Calculated properties

formula & symmetry & case & method & remark & result & measured \\
\hline
rock-salt BaSe & Fm-3m & at 1 GPa & GGA-PBEsol & - & hole mass (harmonic mean over directions) 0.453 m_e; melting point 2289 K & BaSe (Fm-3m) at ambient pressure: melting point 2053 K \\
monoclinic ordered InAl₀.₅Ga₀.₅O₃ & Cm & +4.5% (100) biaxial strain & GGA-PBEsol & - & lattice constant a 11.96 Å; lattice constant b 3.311 Å; lattice constant c 6.242 Å; density 5.791 g/cm³; mean distance to the nearest neighbour 1.929 Å; shortest distance from Ga to its first shell of neighbours 1.908 Å & - \\
trigonal Pb$_3$Si$_5$ & P3m1 & - & GGA-PBE & - & density of states within about 0.2 eV of the Fermi level 0.252 states/eV per atom & - \\
hexagonal AgCo & P$\bar{6}$m2 & - & RPBE & - & density of states within about 0.2 eV of the Fermi level 0.979 states/eV per atom; mean Fermi velocity 3.472 10⁵ m/s; spin polarisation near the Fermi level -70.76 %; largest spin moment on one atom 1.876 μB & - \\
Cu2As2O7 & C2 & +2% biaxial strain in the (100) plane & GGA-PBE & not the ground state & density of states within about 0.4 eV of the Fermi level 0.169 states/eV per atom; spin polarisation near the Fermi level 1.49 %; largest spin moment on one atom 0.576 μB; mean in-plane stress, positive in tension 2.283 GPa & - \\
monoclinic TiGeSiO$_6$ & P2 & -2% uniaxial strain along [010] & r²SCAN & - & lattice constant a 5.318 Å; lattice constant b 5.812 Å; lattice constant c 5.467 Å; density 2.721 g/cm³; mean distance to the nearest neighbour 1.675 Å; shortest distance from Si to its first shell of neighbours 1.612 Å & - \\
TiNbAl6 & C2/m & +1% biaxial strain in the (100) plane & GGA-PBE & - & density of states within about 0.2 eV of the Fermi level 0.335 states/eV per atom & - \\
monoclinic ordered InP$_{0.75}$As$_{0.25}$ & Cm & +1% biaxial strain in the (001) plane & GGA-PBEsol & doubtful: the gap is so narrow that the bands may be inverted & mean electron mass 0.03 m_e & - \\
tetragonal Sn$_3$CuO$_4$ & P4mm & +3% biaxial strain in the (001) plane & r²SCAN & - & density of states within about 0.2 eV of the Fermi level 0.220 states/eV per atom & - \\
orthorhombic SnTiPb$_2$O$_6$ & Pmm2 & - & LDA+U & - & mean electron mass 0.53 m_e & - \\
HfSnS4 & P-3m1 & - & GW (G0W0 from PBE) & - & theoretical band gap 1.85 eV & - \\
CdSn3O4 & P4mm & at 1 GPa & rev-vdW-DF2 & - & volume 17.4 Å³/atom & - \\
trigonal Al$_3$In$_3$N$_4$P$_2$ & P3m1 & at 3 GPa & MACE-MPA-0 (machine-learned potential) & - & volume 15.6 Å³/atom & - \\
cubic rubidium tantalate & - & - & GGA-PBE & - & volume 13.5 Å³/atom & RbTaO3 (C2/m): volume 16.53 Å³/atom (diffraction) \\
rutile (titanium(IV) oxide) & - & -3% biaxial strain in the (001) plane & PET-MAD-S 1.6 (machine-learned potential) & - & volume 10.0 Å³/atom & unstrained TiO2 (P42/mnm): volume 10.40 Å³/atom (diffraction) \\
trigonal ZrHf$_2$Se$_6$ & P$\bar{3}$m1 & +1.2% biaxial strain in the (0001) plane & PBE+D3(BJ) & - & volume 24.7 Å³/atom & - \\